## tetragonal Mg2ScCu [I4/mmm]
BLYP results
theoretical energy band gap: 0.0 eV

## rhombohedral CaZn2Al [R-3m]
r2SCAN+D3(BJ) results
remark: doubtful: it includes the strain energy of another functional's geometry
formation energy: -0.2 eV atom⁻¹

## Pt2ZnB [Imma]
r2SCAN+SOC results
electronic DOS in a window of about ±0.4 eV centered on the Fermi energy: 0.248 states/eV per atom

## tetragonal Lu4CS3 [I4/mmm]
r²SCAN results
density ρ: 9.103 g/cm^3
average nearest-neighbour interatomic distance: 2.530 Å
unit-cell edge length a: 5.274 Å
unit-cell edge length c: 10.60 Å
average distance from the Lu site to its first coordination shell: 2.599 Å

## tetragonal Au4Cu [I4/mmm]
r²SCAN results
cell volume per atom: 16 Å³ per atom

## Ca3WO6 [C2/m], -3% uniaxial strain along [100]
N12-SX results
theoretical energy band gap: 4.8 eV
experiment: unstrained Ca3WO6 (P21/c): band gap = 3.6 eV (powder, diffuse reflectance)

## rock-salt AlN
GW (G0W0@HSE06) results
theoretical energy band gap: 7.0 eV
experiment: AlN (hexagonal): band gap = 6.2 eV (300 K, direct)

## Sr6ZrO8 [Fm-3m], +1.5% uniaxial strain along [111]
PBEsol results
min. optical phonon freq. at Γ (imag. as negative): 64.22 1/cm
ε∞ (isotropic average): 3.683
static refractive index n(0) averaged over directions: 1.919
birefringence (ne − no): 0.008

## tetragonal Cs4BaSr3Bi4 [I-42m], -0.8% isotropic strain within the (001) plane
r²SCAN results
remark: without LO-TO splitting
highest optical phonon frequency at Γ: 135 1/cm

## Sc4Se3SCl4 [Fmm2], -2% biaxial strain in the (001) plane
LAK results
theoretical minimum direct energy gap: 1.861 eV

## trigonal BaMgPd2Cd2 [P-3m1], in the BaMgPd2Zn2 lattice
rSCAN results
electronic DOS in a window of about ±0.2 eV centered on the Fermi energy: 0.371 states/eV per atom

## hexagonal V3Mo3Ge2Si [P-62m], in the Ti3Mo3Ge2Si lattice
r²SCAN results
remark: doubtful
room-temperature resistivity: 203 μΩ cm

## monoclinic Mg6IrRh2Cu3 [C2/m]
PET-OMAD-S (machine-learned potential) results
remark: without LO-TO splitting
highest optical phonon frequency at Γ: 338 1/cm

## Ta10CoCu [C2/m]
HSE06 results
formation energy: 0.0 eV atom⁻¹

## cubic Y3GeC [Pm-3m]
HISS results
electronic DOS in a window of about ±0.4 eV centered on the Fermi energy: 0.368 states/eV per atom
highest Γ-point phonon frequency of the simulation cell: 534.3 1/cm

## tetragonal Pt2CoAl3 [P4/mmm]
PBEsol results
single-crystal elastic constant C33: 242.6 GPa
single-crystal elastic constant C44: 91.03 GPa
νH: 0.348
longitudinal acoustic velocity (polycrystalline average): 5.139 km/s
polycrystalline transverse sound velocity: 2.484 km/s
Debye temperature from elastic constants: 351.1 K

## MoNi5 [P4/mmm]
r²SCAN results
magnetic moment: 0.5 μ_B/atom

## CdZnSe2 [P-4m2], -2% biaxial strain in the (001) plane
r²SCAN results
elastic strain energy: 4.162 meV/atom
mean biaxial stress (tension positive): -1.279 GPa

## cubic Y2ZnIn [Fm-3m]
HSE06 results
cell volume per atom: 25 Å³ per atom

## monoclinic In2TaNbO8 [P2], -1.5% isotropic strain within the (010) plane
PBEsol results
cell volume per atom: 12 Å³ per atom

## HfTiN2S [I4mm]
PET-OMAD-S (machine-learned potential) results
B0: 131 GPa

## monoclinic Cu2CdSiSTe3 [Cm]
r²SCAN results
formation energy: -0.3 eV atom⁻¹

## chalcopyrite-ordered InGaAs2
LDA results
formation energy: -0.3 eV atom⁻¹

## tetragonal MgAg2GeS4 [I-4]
SG4 results
remark: doubtful
ε∞ (isotropic average): 6.537
static refractive index n(0) averaged over directions: 2.557